Formula	Symmetry	System	Functional	Result	experimental value
ordered Mg0.5Zn0.5S	R-3m	-	r²SCAN+rVV10	density 3.81 g/cm³; energy above competing phases 157 meV/atom; cohesive energy 3.59 eV/atom	-
ThSiO4	I41/a	-	r²SCAN+rVV10	formation energy -3.64 eV per atom	ThSiO4 (I41/amd): formation enthalpy = -2144 kJ/mol (powder, 298 K, oxide melt solution calorimetry)
Li2BaZnSbAs	C2/m	treated as non-magnetic	DFT (PBE)	formation energy -0.70 eV per atom	-
BHS	P213	-	r2SCAN meta-GGA	density 2.21 g/cm³; energy above competing phases 84 meV/atom; cohesive energy 4.15 eV/atom	-
Na3AlF6	P21/c	-	the RPA on the volume (on PBEsol's orbitals)	volume by the RPA 11.71 Å³ per atom	volume = 11.75 Å³/atom (diffraction)
gadolinium aluminum oxide (Gd3AlO6)	Cmc21	-	r2SCAN meta-GGA	density 7.24 g/cm³; energy above competing phases 12 meV/atom; cohesive energy 6.91 eV/atom	-
intermetallic Cs5K2Pb8	R-3m	-	r2SCAN meta-GGA	computed band gap 0.00 eV	-
intermetallic Re2Al	I4/mmm	-	r2SCAN meta-GGA	volume 14.2 Å³ per atom	-
lithium terbium oxide (LiTbO2)	P1	-	r2SCAN meta-GGA	formation energy -3.13 eV per atom	-
β-CrPO4	Cmcm	-	r²SCAN+rVV10	volume 10.2 Å³ per atom	CrPO4 (Imma): volume = 11.74 Å³/atom (diffraction)
cesium niobium molybdenum telluride (CsNbMo2Te3)	P21/m	-	r²SCAN+rVV10	volume 29.9 Å³ per atom	-
CsBiSc2Se6	Cm	-	HSE06+D3	computed least direct gap 2.02 eV; density 5.62 g/cm³; energy above competing phases 63 meV/atom	-